PBE0@PBE run on orthorhombic MgGeN2 finished: calculated band gap = 4.76 eV; vs measured: MgGeN2 (Pna21): band gap = 4.28 eV (film, optical transmittance)
SevenNet-0 (machine-learned potential) run on Zr3CN [R32], neutral O interstitial, 30-atom cell, from the pure elements finished: E_f = -4.65 eV
revPBE run on HfNi4As2, (001)-oriented film, ~8 Å thick, indexed on the ordered crystal's axes, outermost Ni replaced by Co finished: near-Fermi-level density of states (DOS, window half-width ≈ 0.2 eV) = 1.050 states/eV per atom, spin polarisation of the electronic states near the Fermi level = -41.55 %, maximum local spin moment = 1.391 Bohr magnetons
PBE+D3 run on BaSrOI2 [#46] finished: calculated band gap = 3.19 eV
optB88-vdW run on TaWS4 [#51], free-standing 2D crystal, 4 layers thick finished: near-Fermi-level density of states (DOS, window half-width ≈ 0.2 eV) = 0.436 states/eV per atom
DFT (LDA) run on WSSe [#164], free-standing 2D crystal, 4 layers thick finished: conduction band minimum below the vacuum level = 3.87 eV
DFT-PBE run on ZrGe2 (010) [#63], 22.3 Å thick layer (remark: doubtful: it includes the strain energy of another functional's geometry) finished: specific surface energy = 1.20 J/m^2
DFT-PBEsol run on Co2HfSi2 (100) [#139], 5.5 Å thick layer finished: mean distance to the closest neighbouring atom = 2.308 angstrom, slab thickness d between the centres of the outermost atoms = 3.997 angstrom, min. internuclear distance = 2.155 angstrom
DFT-PBEsol run on Ta2Mo2CN [#119] finished: near-Fermi-level density of states (DOS, window half-width ≈ 0.4 eV) = 0.457 states/eV per atom
DFT (LDA) run on Heusler TiRu2Al [Fm-3m], neutral Ru vacancy, 32-atom cell, from the pure elements finished: E_f = 2.37 eV
DFT (LDA) run on Ge2SiN4 [#160], Al atom occupying a Ge lattice site (4-fold site), 1/8 substitution (remark: doubtful: the moment doesn't fit the electron count, so bands are partly filled on this k-mesh) finished: calculated maximum gap around the Fermi energy = 1.725 eV, calculated HOMO-LUMO gap = 0.000 eV
rSCAN run on HfZr2N3 [#164] finished: near-Fermi-level density of states (DOS, window half-width ≈ 0.4 eV) = 0.252 states/eV per atom
DFT-PBEsol run on BaTlSiH (11-20) [#156], 6.8 Å thick layer finished: slab thickness d between the centres of the outermost atoms = 6.727 angstrom, min. internuclear distance = 1.851 angstrom
DFT-r2SCAN run on Au5CuSn6 [R-3], neutral N interstitial, 24-atom cell finished: maximum host-atom displacement Δr_max = 0.470 angstrom
DFT-HSE06 run on AlBAsSb [R3m] finished: calculated Eg^dir = 1.811 eV
DFT-PBEsol run on ordered ZnS0.25Se0.25Te0.5 [#156] finished: lowest zone-center optical phonon frequency (negative if imaginary) = 34.38 cm^-1
DFT-PBEsol run on PbZr2SnO8 [#35] finished: formation energy = -2.38 eV/atom
r2SCAN+D3(BJ) run on rutile SnO2 (001), 9.7 Å thick layer finished: E_vac − E_VBM = 6.82 eV; vs measured: SnO2 (rutile, P42/mnm): ionisation energy = 8.5 eV
PBE0@PBE run on ordered Mg0.5Cd0.5I2 [#12], free-standing 2D crystal, layer number N = 1 finished: conduction band minimum below the vacuum level = 3.31 eV
revPBE run on fcc Ni (001), 10.4 Å thick layer finished: near-Fermi-level density of states (DOS, window half-width ≈ 0.2 eV) = 1.627 states/eV per atom, spin polarisation of the electronic states near the Fermi level = -80.57 %, maximum local spin moment = 0.767 Bohr magnetons
DFT-PBEsol run on LuH2 [I4/mmm], neutral H interstitial, under -2% of biaxial strain in the (001) plane, 24-atom cell finished: near-Fermi-level density of states (DOS, window half-width ≈ 0.4 eV) = 0.172 states/eV per atom
GFN1-xTB (tight binding) run on ordered Ga0.5Al0.5As0.25P0.75 [#42] finished: modulus of rigidity (Hill average) = 35.02 GPa, Hill-averaged Young's modulus = 88.33 GPa, mixing enthalpy with respect to P-4m2 GaAlAs2 and P-4m2 GaAlP2 = -20.66 meV/atom, ν_VRH = 0.261, HV (empirical estimate) = 5.288 GPa, vL (polycrystal) = 5.639 km s⁻¹
HSE06@PBE run on Cd2MgSe3 (100) [#119], 6.4 Å thick layer finished: conduction band minimum below the vacuum level = 3.69 eV
MACE-MPA-0 (machine-learned potential) run on CoIrNi2Si8 [#166] finished: modulus of rigidity (Hill average) = 47.61 GPa, Hill-averaged Young's modulus = 131.0 GPa, c11 = 229.2 GPa, c12 = 137.2 GPa, c13 = 145.4 GPa, c33 = 276.9 GPa
DFT-PBE run on TiMoN2 [#164], neutral H interstitial, referenced to the elemental phases, 36 atoms per supercell, biaxial ε∥ = +0.5% in (0001) finished: E_f = 1.42 eV
PET-MAD-S 1.6 (machine-learned potential) run on TiAl [#12] finished: volume per atom = 16.2 Å3/atom
HSE06@PBE run on wurtzite MgSe [P63mc], (11-20) surface, 8.4 Å film finished: conduction band minimum below the vacuum level = 3.11 eV
DFT-r2SCAN run on Cd2AsCl (11-20) [#156], 6.6 Å thick layer finished: E_vac − E_VBM = 5.44 eV
PBEsol+D3 run on ordered In0.75Ga0.25P [#160], neutral In vacancy (site 2 of 3), 32-atom supercell (remark: doubtful: the moment doesn't fit the electron count, so bands are partly filled on this k-mesh) finished: M_tot per cell = 0.815 Bohr magnetons, maximum local spin moment = 0.482 Bohr magnetons
DFT-PBEsol run on LiCo3Fe3Ge4 [#160] finished: near-Fermi-level density of states (DOS, window half-width ≈ 0.4 eV) = 0.851 states/eV per atom, spin polarisation of the electronic states near the Fermi level = -36.82 %, maximum local spin moment = 1.888 Bohr magnetons
r2SCAN+D3(BJ) run on Cu2GeSe3 [#9], neutral Se vacancy (site 3 of 3), 36-atom supercell finished: calculated HOMO-LUMO gap = 0.151 eV
DFT-r2SCAN run on CaC2-type BaO2 (001), 10.1 Å thick layer finished: conduction band minimum below the vacuum level = 1.76 eV